PBE gives the Cd1 Pb1 Te2 (11$\bar{2}$0) surface (space group R$\bar{3}$m) (8.8-Å-thick slab) an ionization potential (IP) of 4.63 eV.
PBE+D3 predicts that a two-dimensional crystal of Ag1 Al1 Cl4 (space group C2/m) (N = 2 layers) has a computed lowest direct band-gap energy E$_{dir}$ of 3.448 eV.
PBE predicts that Li3ZnSn (space group R3m) has a unit-cell parameter a of 4.554 Å, a lattice parameter c of 14.18 Å, a volumetric mass density of 4.008 g/cm^3, a mean nearest-neighbour (NN) spacing of 2.756 Å and a shortest interatomic distance d$_{min}$ of 2.737 Å.
PET-MAD-S 1.6 (machine-learned potential) gives Ag3 Pd1 (space group Pm$\bar{3}$m) a ΔH$_f$ of -0.06 eV/atom.
HSE06@PBE predicts that the zinc-blende Si$_{0.5}$Ge$_{0.5}$ (110) surface (space group F$\bar{4}$3m) (film thickness: 9.8 Å, termination: H) has a computed VBM–CBM gap of 1.68 eV. In the lab, Si0.5Ge0.5 (alloy, amorphous) shows an optical gap of 1.43 eV (film, hydrogenated a-Si,Ge:H, about 50 at.% Ge, magnetron sputtered, Tauc plot).
LDA gives a two-dimensional crystal of Pt3 Se4 Te2 (space group P3m1) (layer number N = 1) a D(E) averaged from about 0.2 eV below to about 0.2 eV above E$_F$ of 0.285 states/eV per atom.
PET-OMat-S+D3(BJ) (machine-learned potential) predicts that ordered InSb$_{0.25}$As$_{0.5}$P$_{0.25}$ (space group P$\bar{4}$2m) has a ΔH$_f$ of -0.11 eV/atom.
PBEsol predicts that Nb3 O2 S2 (space group Pm) has a D(E) averaged from about 0.4 eV below to about 0.4 eV above E$_F$ of 0.395 states/eV per atom.
WC predicts that a two-dimensional crystal of Hf1 O3 Te1 Zr1 has a computed width of the largest electronic gap close to E$_F$ of 1.058 eV and a computed occupied-unoccupied gap of 1.058 eV.
PBE+D3(BJ) gives a two-dimensional crystal of Bi1 Sb1 Se1 Te2 (space group R3m) (N = 2 layers) (remark: doubtful) a CBM depth below vacuum of 4.43 eV.
PBEsol predicts that ilmenite-type CaSnO$_3$ has a ΔH$_f$ of -2.38 eV/atom.
PBEsol gives a (010) slab of Ca1 Sb2 (slab thickness of about 9 Å) a computed VBM–CBM gap of 0.00 eV.
r²SCAN predicts that eitelite Na$_2$MgC$_2$O$_6$ has a unit-cell parameter a of 4.929 Å and a lattice parameter c of 16.25 Å. In experiments on it, a = 4.96, c = 16.53 Å.
r²SCAN gives the face-centered cubic Li (001) surface (4.3-Å-thick slab) a vacuum work function of 3.33 eV. Measurements on Li (phase not stated) find a work function of 2.9 eV (relatively uncertain value, field emission).
PBE predicts that the Cu1 Ga1 Te2 (11$\bar{2}$0) surface (space group R$\bar{3}$m) (4.0-Å-thick slab) has an ionization potential (IP) of 5.17 eV.
PBEsol predicts that the MoSi2-type Cr$_2$Al (100) surface (7.3-Å-thick slab) (remark: doubtful) has a vacuum work function of 3.97 eV.
PBEsol predicts that the ordered Cd$_{0.5}$Zn$_{0.5}$S$_{0.5}$Se$_{0.5}$ (11$\bar{2}$0) surface (space group R3m) (8.0-Å-thick slab) has a surface formation energy of 0.28 J/m².
PBE gives the Ba1 O6 Pb1 S1 (110) surface (space group F$\bar{4}$3m) (8.8-Å-thick slab) (remark: doubtful: the cell's symmetry or starting geometry may have kept it from a lower structure) a surface formation energy of 0.43 J/m².
MACE-MPA-0 (machine-learned potential) gives Hf2RuNi (space group P4/mmm) a cell volume per atom of 16.6 Å³ per atom.
HSEsol gives Bi5 Sb1 Se3 Te3 (space group P3m1) (remark: doubtful: the step to a band edge, which was taken from another method's bands, may not hold here) a computed occupied-unoccupied gap of 0.000 eV.
HSE06 predicts that the (001) surface of rock-salt SnSe (space group Fm-3m) (11.9 Å film) has a computed VBM–CBM gap of 0.68 eV. Experiment gives bulk SnSe (Pnma) a band gap of 0.86 eV (300 K, indirect).
PET-OMAD-S (machine-learned potential) gives C5 Hf1 Ta4 (space group C2/m) (remark: without LO-TO splitting) a highest optical phonon frequency at Γ of 674 1/cm.
PBE predicts that omega-Ti has a D(E) averaged from about 0.2 eV below to about 0.2 eV above E$_F$ of 0.962 states/eV per atom and an average Fermi velocity of 2.328 10⁵ m/s.
PBE gives a (100) film of TiSi2 (about 7 Å thick, with Hf for the outermost Ti) a D(E) averaged from about 0.2 eV below to about 0.2 eV above E$_F$ of 0.654 states/eV per atom.
PBE gives Pb incorporated on the Al sublattice in Al1 C2 Nb4 Ti1 (space group P$\bar{6}$m2) (site fraction 1/4) (remark: doubtful: it includes the strain energy of another functional's geometry) a substitution energy of 1.30 eV.
PBEsol predicts that a (001) slab of Cd1 O1 (~7 Å thick, outermost Cd replaced by Mg) has a mean nearest-neighbour (NN) spacing of 2.142 Å, a vertical distance between the top and bottom atoms of 4.450 Å and a shortest interatomic distance between a substituted site and the remainder of the film of 2.060 Å.
r2SCAN+D3(BJ)-ATM gives the Al1 Ga4 In1 N6 (010) surface (space group Cm) (9.8-Å-thick slab) a surface formation energy of 2.01 J/m².
r²SCAN predicts that the Co1 Ge1 Ni1 Si1 (110) surface (space group Pmm2) (4.4-Å-thick slab) (remark: doubtful: the cells may differ in a second way, such as a distortion that only some of them made, so their differences needn't come from the stated change) has a surface formation energy of 1.13 J/m².
PBEsol predicts that bcc Fe has a VRH Poisson's ratio of 0.300, a v$_L$ (polycrystal) of 6.469 km/s, a shear sound speed (polycrystalline) of 3.457 km/s and an elastic Debye temperature θ$_D$ of 519.8 K. Experiment gives it a Poisson's ratio of 0.28 (α, 293 K), a longitudinal speed of sound of 5.85 km/s (polycrystal, 293 K), a transverse speed of sound of 3.23 km/s (polycrystal, 293 K) and a Debye temperature of 470 K (α, bulk).
PBE predicts that Cs2InAlCl6 (space group Fm-3m) has a ΔH$_f$ of -1.64 eV/atom.
rev-vdW-DF2 gives the Ge1 Rh1 (001) surface (space group Pnma) (13.0-Å-thick slab) a computed VBM–CBM gap of 0.00 eV. When bulk Ge1 Rh1 (Pnma) is measured, the band gap is 0 eV (a metal, no gap).
optB88-vdW predicts that a sheet of ZrSn3Se8 (space group P-3m1) (1 layer) has a ΔH$_f$ of -0.43 eV/atom.